trigonal SbTeBr [P3m1, No. 156], atomically thin sheet, 1L nanosheet by N12 => me* 0.16 m_0
CsNaSe [P4/nmm], neutral Na vacancy, 24-atom cell, from the pure elements by HSE06 hybrid DFT (remark: doubtful: it includes the strain energy of another functional's geometry) => formation energy E_f 3.06 eV
SnSi3 [Pm] by r2SCAN meta-GGA => density of states N(E) averaged over approximately EF ± 0.4 eV 0.102 states/eV per atom
rhombohedral La2Rh3Au [R-3m, No. 166], Vac_Au^{×}, vs. pure elements, 24 atoms/cell by r²SCAN+SOC => formation energy E_f 2.46 eV
monoclinic CoNi4Al5 [C2/m, No. 12], (110)-oriented surface, film 7.6 angstroms in thickness by SCAN+rVV10 => density of states N(E) averaged over approximately EF ± 0.2 eV 0.470 states/eV per atom
CaPtSi [P213] by DFT (PBEsol) => ΔEf -0.98 eV per atom
orthorhombic NbVSi [Pnma, No. 62], (001)-oriented surface, film 15.7 angstroms in thickness by HSEsol (remark: doubtful: it includes the strain energy of another functional's geometry) => surface energy γ 3.27 J/m^2
monoclinic Ga4Al2AsSb5 [C2, No. 5], (100)-oriented surface, film 12.8 angstroms in thickness by DFT-LDA => ionization energy 4.73 eV
rhombohedral Ti2Ir3Sn2 [R3m, No. 160], (11-20)-oriented surface, film 11.0 angstroms in thickness by optB88-vdW => computed band gap 0.00 eV
Sn3Se4 [R-3m], sheet, 1 layer by r²SCAN+rVV10 => cleaving energy 0.33 J/m^2
monoclinic Zn2ZrF8 [C2/m, No. 12] by WC => me* 0.69 m_0
CaO2 [Pna21] by N12-SX => computed band gap 6.08 eV
monoclinic Ca2GaAl2 [C2/m, No. 12], (010)-oriented surface, film 8.9 angstroms in thickness by HSE06 hybrid DFT => work function φ 3.51 eV
monoclinic Sb2SSeTe [C2/m, No. 12], atomically thin sheet, 2 ML by HSE06+D3(BJ) => computed min. direct gap 0.592 eV
monoclinic FeMoCo16 [C2/m, No. 12] by r2SCAN meta-GGA (remark: doubtful) => FeCo8–MoCo8 mixing energy (I4/mmm endmembers as reference) 0.601 meV/atom
monoclinic Li4Sr4As3P [Pm, No. 6] by GW (G0W0 from HSE06) => computed band gap 2.10 eV
monoclinic Ba2HgAsSb [P21/m, No. 11], (010)-oriented surface, film 9.4 angstroms in thickness by optB88-vdW (remark: doubtful: it includes the strain energy of another functional's geometry) => surface energy γ 0.67 J/m^2
rhombohedral FrPbF3 [R3c, No. 161], Vac_F^{×}, 30-atom host supercell by SCAN0 => computed widest gap in the density of states around EF 2.237 eV, computed occupied-unoccupied gap 1.959 eV, cell spin magnetic moment 1 μB, maximum site-projected spin moment 0.261 μB
bismuth selenide bromide (BiSeBr), Vac_Bi^{×} in a sheet, 36-atom host supercell by r2SCAN meta-GGA (remark: doubtful) => electron affinity χ 6.52 eV
monoclinic BaCoSO [P21/m, No. 11] by r²SCAN+rVV10 => maximum site-projected spin moment 2.259 μB; vs observed: BaCoSO (Cmcm): ordered moment 2.75 μB (for Co, at 3.5 K, by neutron diffraction, on a powder)
orthorhombic Mg2InSbN4 [Pmn21, No. 31], As_Sb, 1 out of 4 by r²SCAN+D3(BJ) => substitution energy E_sub -0.53 eV
ZrTiSi4 [Pmma], (100) surface, 7.2 Å film by r2SCAN meta-GGA => surface energy γ 1.61 J/m^2
monoclinic Hf3Co7Ni2 [C2/m, No. 12], Ru_Ni, 1 out of 6 by r2SCAN meta-GGA (remark: doubtful: two programs disagree under PBEsol) => cell spin magnetic moment 27.31 μB, maximum site-projected spin moment 1.597 μB
orthorhombic Ni3CuAl4 [Pmmm, No. 47], Ge_Al (next to 8 Ni), 1 out of 16 by HSE06 hybrid DFT => density of states N(E) averaged over approximately EF ± 0.4 eV 0.242 states/eV per atom
orthorhombic ZrTi2VN4 [F222, No. 22], Va_V^{×}, 32-atom host supercell by r2SCAN meta-GGA => average outward displacement of the defect's nearest neighbors 0.102 Å, greatest distance moved by any host atom 0.119 Å
TaRu3Ni3Al5 [P4mm], Mn substituting for Ru (next to 8 Al, 1 Ni and 5 Ru), 1 in 12 by BEEF-vdW => density of states N(E) averaged over approximately EF ± 0.4 eV 0.549 states/eV per atom, spin polarization ratio near the Fermi energy -5.40 %, cell spin magnetic moment 2.62 μB, maximum site-projected spin moment 2.478 μB
BaGaSbF [P4/nmm], (100) surface, 7.2 Å film by r²SCAN+D3(BJ)-ATM+SOC (remark: doubtful) => work function φ 3.04 eV
GeSi7C7Sn [Cm], neutral Sn-on-Si antisite (site 2 of 7), 48-atom cell by rMS-RPBEl => density of states N(E) averaged over approximately EF ± 0.4 eV 0.073 states/eV per atom
ZrTi2N3 [P-62c] by r2SCAN meta-GGA => total magnetic moment per atom 0.30 μB per atom
monoclinic Hf3Zr2C2N3 [Cm, No. 8], Vac_Zr^{×} (next to 6 N), 30-atom host supercell by r2SCAN meta-GGA => density of states N(E) averaged over approximately EF ± 0.4 eV 0.191 states/eV per atom
orthorhombic Mn5Ge [Cmmm, No. 65], (100)-oriented surface, film 7.4 angstroms in thickness by optPBE-vdW (remark: doubtful) => computed band gap 0.00 eV
Sr2RhGa6, film with its surfaces parallel to the (10-10) planes, roughly 10 angstroms thick, using the ordered phase's crystallographic axes, outermost gallium atoms replaced by aluminum by DFT (PBEsol) => nearest-neighbor distance averaged over all atoms 2.679 Å, thickness d from the bottommost to the topmost atom 9.128 Å, shortest interatomic distance between a substituted site and the remainder of the film 2.462 Å